Calculated properties

When cubic Ag2CdPb (space group Fm-3m) is calculated with r²SCAN, the volume is 21 Å^3/atom. When monoclinic Ir2NiRuSi8 (space group Cm) is calculated with GGA-PBE, the volume is 15 Å^3/atom. When rhombohedral GaInSe2 (space group R3m) is calculated with PET-OMAD-S+D3(BJ) (machine-learned potential), the volume is 25 Å^3/atom. We ran PW91 on wurtzite cadmium monosulfide and found that its volume is 26 Å^3/atom. Experiment gives CdS (P63mc) a volume of 25.12 Å³/atom (diffraction). We ran LDA on monoclinic Cd3S2Se (space group P2/m) and found that its volume is 20 Å^3/atom. We ran PET-MAD-S 1.6 (machine-learned potential) on trigonal CN3Nb4 (space group P-3m1) (under biaxial strain of -0.8% in the (11-20) plane) and found that its volume is 11 Å^3/atom. When trigonal Br2ClLiNa2 (space group P3m1) (under biaxial strain of -3% in the (0001) plane) is calculated with PET-OMat-S (machine-learned potential), the volume is 23 Å^3/atom. When TaSbSe5 (space group Pm) is calculated with GGA-PBEsol (remark: doubtful: it relaxed to a cell whose proportions differ from the given one's by over 8%), the volume is 33 Å^3/atom. When orthorhombic GeSiTiZr (space group Pmmm) is calculated with PET-MAD-S 1.6 (machine-learned potential), the volume is 17 Å^3/atom. We ran EAM (force field) on rhombohedral Ag2CoCu (space group R3m) (uniaxially strained by -2% along [0001]) and found that its volume is 14 Å^3/atom. When TiO2-II (space group Pbcn) is calculated with GGA-PBEsol, the volume is 10 Å^3/atom. When TiO2 (P42/mnm) is measured, the volume is 10.38 Å³/atom (diffraction). We ran r²SCAN on orthorhombic GeO8SiSn2 (space group Imm2) and found that its volume is 10 Å^3/atom.